First-principles data

Al1 Cu1 Te2 [I-42d, no. 122], (001)-plane biaxial strain: +3%
functional: HSE06
lattice constant a: 6.253 Å
lattice constant c: 11.61 Å
density: 5.057 g/cm³
mean distance to the nearest neighbour: 2.643 Å
shortest distance from Al to its first shell of neighbours: 2.649 Å
longest distance from Al to its first shell of neighbours: 2.649 Å
experiment: unstrained Al1 Cu1 Te2 (chalcopyrite, I-42d): a = 5.96, c = 11.77 Å (298 K), density 5.5 g/cm³

Co1 Fe1 Ge4 Y2 [C2, no. 5], (001)-plane biaxial strain: +2.25%
functional: r2SCAN
lattice constant a: 9.447 Å
lattice constant b: 16.84 Å
lattice constant c: 5.721 Å
density: 6.721 g/cm³
mean distance to the nearest neighbour: 2.492 Å
shortest distance from Fe to its first shell of neighbours: 2.265 Å

B3 Ru2 [P6$_3$/mmc, no. 194]
functional: r2SCAN
lattice constant a: 2.910 Å
lattice constant c: 12.78 Å
density: 8.317 g/cm³
mean distance to the nearest neighbour: 2.052 Å
shortest distance from Ru to its first shell of neighbours: 2.180 Å
longest distance from Ru to its first shell of neighbours: 2.190 Å
experiment: a = 2.905, c = 12.81 Å (hexagonal), density 8.32 g/cm³ (hexagonal, theoretical density from lattice)

Ir1 O4 Ru1 [Pmn2$_1$, no. 31], (001)-plane biaxial strain: -1.2%
functional: r2SCAN
lattice constant a: 3.109 Å
lattice constant b: 8.884 Å
lattice constant c: 4.573 Å
density: 9.394 g/cm³
mean distance to the nearest neighbour: 1.946 Å
shortest distance from O to its first shell of neighbours: 1.923 Å

Mo3 Nb1 Se6 Te2 [P3m1, no. 156], pressure: 6 GPa
functional: r²SCAN+D3(BJ)
lattice constant a: 3.325 Å
lattice constant c: 25.02 Å
density: 7.693 g/cm³
mean distance to the nearest neighbour: 2.553 Å
shortest distance from Nb to its first shell of neighbours: 2.540 Å
longest distance from Nb to its first shell of neighbours: 2.744 Å

Hf1 S3 [P2$_1$/m, no. 11]
functional: HSE06+D3
lattice constant a: 5.078 Å
lattice constant b: 3.577 Å
lattice constant c: 9.126 Å
density: 5.542 g/cm³
mean distance to the nearest neighbour: 2.312 Å
β of the conventional cell: 96.86 °
experiment: a = 5.114, b = 3.608, c = 8.974 Å (monoclinic ZrSe3-type, powder XRD, on the paper's own axes), density 5.7 g/cm³

Hf1 Ir6 Sn1 [Cmmm, no. 65], P4/mmm atomic arrangement
functional: r2SCAN
lattice constant a: 5.597 Å
lattice constant b: 5.598 Å
lattice constant c: 7.881 Å
density: 19.50 g/cm³
mean distance to the nearest neighbour: 2.783 Å

Al3 As4 In3 P2 [Cm, no. 8], pressure: 2 GPa
functional: r2SCAN
lattice constant a: 15.13 Å
lattice constant b: 4.066 Å
lattice constant c: 9.721 Å
density: 4.545 g/cm³
mean distance to the nearest neighbour: 2.439 Å
shortest distance from In to its first shell of neighbours: 2.516 Å

Cr1 Mo1 V2 [P4/mmm, no. 123]
functional: r2SCAN
lattice constant a: 4.213 Å
lattice constant c: 2.992 Å
density: 7.812 g/cm³
mean distance to the nearest neighbour: 2.584 Å

Au1 O6 Sc1 Sr2 [Fm-3m, no. 225]
functional: r2SCAN
lattice constant a: 8.050 Å
density: 6.533 g/cm³
mean distance to the nearest neighbour: 2.157 Å

O [P4$_2$/mnm, no. 136], pressure: 4 GPa
functional: r²SCAN+D3(BJ)
lattice constant a: 4.082 Å
lattice constant c: 3.081 Å
density: 2.070 g/cm³
experiment: O2 (solid) at ambient pressure: density 1.4 g/cm³

C2 Pd1 U2 [I4/mmm, no. 139]
functional: PBEsol
lattice constant a: 3.446 Å
lattice constant c: 12.59 Å
density: 13.47 g/cm³
mean distance to the nearest neighbour: 2.191 Å

ordered Y$_2$Si$_{0.5}$Ge$_{0.5}$Te [Cmmm, no. 65]
functional: r2SCAN
lattice constant a: 8.550 Å
lattice constant b: 12.00 Å
lattice constant c: 4.265 Å
density: 5.400 g/cm³
mean distance to the nearest neighbour: 2.997 Å

Zr3TiS8 [R-3m], at 1 GPa
functional: r²SCAN+D3(BJ)
lattice constant a: 7.194 Å
lattice constant c: 17.45 Å
density: 3.681 g/cm³
mean distance to the nearest neighbour: 2.486 Å

C$_{14}$H$_4$S$_{12}$ [P-1, no. 2], pressure: 4 GPa
functional: r²SCAN+D3(BJ)
lattice constant a: 5.845 Å
lattice constant b: 6.043 Å
lattice constant c: 11.28 Å
density: 2.411 g/cm³
mean distance to the nearest neighbour: 1.433 Å
shortest distance from C to its first shell of neighbours: 1.081 Å

Pb6 S1 Te5 [C2/m, no. 12], (010)-plane biaxial strain: -2%
functional: r2SCAN
lattice constant a: 23.18 Å
lattice constant b: 4.623 Å
lattice constant c: 7.731 Å
density: 8.136 g/cm³
mean distance to the nearest neighbour: 3.116 Å
shortest distance from S to its first shell of neighbours: 2.982 Å

Ir7 Pb6 Y4 [Im-3m, no. 229]
functional: r2SCAN
lattice constant a: 8.873 Å
density: 14.00 g/cm³
mean distance to the nearest neighbour: 2.858 Å
shortest distance from Ir to its first shell of neighbours: 2.769 Å
longest distance from Ir to its first shell of neighbours: 3.137 Å

Mg3 Te4 Y1 [Cmmm, no. 65], (001)-plane biaxial strain: +2%
functional: r2SCAN
lattice constant a: 8.832 Å
lattice constant b: 12.38 Å
lattice constant c: 4.147 Å
density: 4.923 g/cm³
mean distance to the nearest neighbour: 3.013 Å
shortest distance from Te to its first shell of neighbours: 2.964 Å

Ru2 V3 [P4/mmm, no. 123], (110)-plane biaxial strain: -2%
functional: r2SCAN
lattice constant a: 2.977 Å
lattice constant c: 14.71 Å
density: 9.050 g/cm³
mean distance to the nearest neighbour: 2.514 Å
shortest distance from V to its first shell of neighbours: 2.497 Å
longest distance from V to its first shell of neighbours: 2.977 Å

Ge3 Pd2 Pt4 [Amm2, no. 38], under uniaxial strain of +2% in the [010] direction
functional: r2SCAN
lattice constant a: 3.569 Å
lattice constant b: 11.88 Å
lattice constant c: 6.551 Å
density: 14.48 g/cm³
mean distance to the nearest neighbour: 2.496 Å
shortest distance from Ge to its first shell of neighbours: 2.437 Å

ordered Hf$_{0.5}$Zr$_{0.5}$PtPd$_2$ [P4/mmm, no. 123], (110)-plane biaxial strain: +0.8%
functional: r2SCAN
lattice constant a: 5.625 Å
lattice constant c: 4.070 Å
density: 14.00 g/cm³
mean distance to the nearest neighbour: 2.807 Å
shortest distance from Pt to its first shell of neighbours: 2.813 Å
longest distance from Pt to its first shell of neighbours: 2.857 Å

Co1 V15 [Cmmm, no. 65]
functional: PBEsol
lattice constant a: 5.874 Å
lattice constant b: 8.350 Å
lattice constant c: 8.274 Å
density: 6.736 g/cm³
mean distance to the nearest neighbour: 2.526 Å

HfTi4N5 [I4/mmm]
functional: r2SCAN
lattice constant a: 3.045 Å
lattice constant c: 21.56 Å
density: 7.309 g/cm³
mean distance to the nearest neighbour: 2.100 Å

cherepanovite (RhAs), under uniaxial strain of +0.8% in the [001] direction
functional: r2SCAN
lattice constant a: 5.665 Å
lattice constant b: 3.603 Å
lattice constant c: 6.142 Å
density: 9.422 g/cm³
mean distance to the nearest neighbour: 2.426 Å
shortest distance from As to its first shell of neighbours: 2.426 Å
experiment: RhAs (Pnma): a = 5.62, b = 3.58, c = 6 Å (diffraction, on the paper's own axes); unstrained RhAs (cherepanovite, Pnma): density 9.72 g/cm³

Ag2 Cl4 Zn1 [C2, no. 5]
functional: PBEsol
lattice constant a: 7.905 Å
lattice constant b: 11.05 Å
lattice constant c: 5.592 Å
density: 4.065 g/cm³
mean distance to the nearest neighbour: 2.348 Å

Co1 Fe1 Mn2 [Amm2, no. 38], (001)-plane biaxial strain: -0.5%
functional: r2SCAN
lattice constant a: 3.823 Å
lattice constant b: 2.410 Å
lattice constant c: 17.56 Å
density: 9.222 g/cm³
mean distance to the nearest neighbour: 2.334 Å
shortest distance from Co to its first shell of neighbours: 2.324 Å

Fe1 Mn3 Ti4 [P4/mmm, no. 123]
functional: r2SCAN
lattice constant a: 2.954 Å
lattice constant c: 11.86 Å
density: 6.615 g/cm³
mean distance to the nearest neighbour: 2.559 Å
shortest distance from Mn to its first shell of neighbours: 2.556 Å
longest distance from Mn to its first shell of neighbours: 2.567 Å

Ga3 Si1 Sr4 [Pmm2, no. 25]
functional: r2SCAN
lattice constant a: 4.322 Å
lattice constant b: 4.730 Å
lattice constant c: 11.86 Å
density: 4.025 g/cm³
mean distance to the nearest neighbour: 2.967 Å

ordered Sn$_{0.2}$Ge$_{0.8}$S$_{0.6}$Te$_{0.4}$ [R3m, no. 160], (0001)-plane biaxial strain: +0.8%
functional: r2SCAN
lattice constant a: 4.025 Å
lattice constant c: 53.04 Å
density: 5.093 g/cm³
mean distance to the nearest neighbour: 2.686 Å
shortest distance from S to its first shell of neighbours: 2.582 Å
longest distance from S to its first shell of neighbours: 3.114 Å

Ge3 Ta5 Ti1 [R3, no. 146], (0001)-plane biaxial strain: -0.8%
functional: r2SCAN
lattice constant a: 5.686 Å
lattice constant c: 17.17 Å
density: 12.13 g/cm³
mean distance to the nearest neighbour: 2.615 Å
shortest distance from Ti to its first shell of neighbours: 2.599 Å
longest distance from Ti to its first shell of neighbours: 2.837 Å

Co1 Fe1 Ni1 Pd1 [Pmmm, no. 47], pressure: 3 GPa
functional: PBEsol
lattice constant a: 3.564 Å
lattice constant b: 3.643 Å
lattice constant c: 3.557 Å
density: 10.06 g/cm³
mean distance to the nearest neighbour: 2.513 Å
mean distance from the Pd site to its 12 nearest neighbours: 2.537 Å

Cu1 La1 O3 [R-3c, no. 167], (0001)-plane biaxial strain: -0.5%
functional: r2SCAN
lattice constant a: 5.469 Å
lattice constant c: 13.22 Å
density: 7.288 g/cm³
mean distance to the nearest neighbour: 2.048 Å
shortest distance from Cu to its first shell of neighbours: 1.943 Å
longest distance from Cu to its first shell of neighbours: 1.943 Å
experiment: unstrained Cu1 La1 O3 (trigonal, R-3c): a = 5.499, c = 13.217 Å